DFT results

We ran r2SCAN on L12 Pt$_3$Sn and found that its mean atomic volume is 16.3 Å^3/atom. Experimentally, it has a volume of 16.00 Å³/atom (diffraction).